With PET-MAD-S 1.6 (machine-learned potential), we obtain for Al2NP in P3m1 a Voigt–Reuss–Hill shear modulus of 66.68 GPa, a Young's modulus (Voigt–Reuss–Hill average) of 169.3 GPa, a single-crystal elastic constant C11 of 200.2 GPa, a single-crystal elastic constant C12 of 70.48 GPa, a single-crystal elastic constant C13 of 74.43 GPa and a single-crystal elastic constant C33 of 272.7 GPa.

Calculations on ordered Sn₀.₇₅Si₀.₂₅O₂ in C2/m, #12 (cell parameters taken from Sn₃GeO₈) with LDA (VWN) yield a calculated energy gap of 0.5 eV.

With PET-OMat-S (machine-learned potential), we obtain for ordered W₀.₅Mo₀.₅N in P3̄m1, #164 (remark: without LO-TO splitting) an ω_max(Γ) of 567 cm^-1.

With GGA-PBEsol, we obtain for TaMn₂ in P6₃/mmc, #194 (-0.8% equibiaxial strain in (0001)) a min. optical phonon freq. at Γ (imag. as negative) of 82.56 cm^-1.

With PET-OMat-S (machine-learned potential), we obtain for Ga₃PAsSb in Cm, #8 a B_0 of 56 GPa.

With GGA-PBE, we obtain for BeBr₂ in P3₁21, #152 a formation enthalpy of -1.1 eV atom⁻¹. In experiments on BeBr2 (Ibam), the formation enthalpy is -88.4 kcal/mol (298 K).

With GGA-PBEsol, we obtain for MnSO₄ in Cmcm, #63 (alternating spin-up and spin-down (001) planes) a V/N of 12 Å³/atom. In the lab, MnSO4 (Cmcm) shows a volume of 12.09 Å³/atom (diffraction).

With LDA, we obtain for ordered WS₀.₇₅Se₁.₂₅ in Pm, #6 (remark: doubtful) an electron effective mass of 0.63 m_e.

Calculations on ordered Ta₀.₅Nb₀.₅C in P6̄, #174 with r²SCAN yield an electronic density of states near the Fermi level (within about 0.4 eV) of 0.468 states/eV per atom.

With PBE+D3, we obtain for Ag₂Na₂Cl₃Br in Pmm2, #25 a hole conductivity effective mass (directional harmonic mean) of 2.343 m_e.

With r²SCAN, we obtain for LaCu2Si2 in I4/mmm (+1.5% uniaxial strain along [110]) an electronic density of states near the Fermi level (within about 0.2 eV) of 0.277 states/eV per atom, a strain energy per atom of 1.739 meV per atom and a uniaxial tensile stress (negative in compression) of 2.076 GPa.

With PET-OMat-S (machine-learned potential), we obtain for Co₃SeSn₂S in R3m, #160 a formation enthalpy of -0.3 eV atom⁻¹.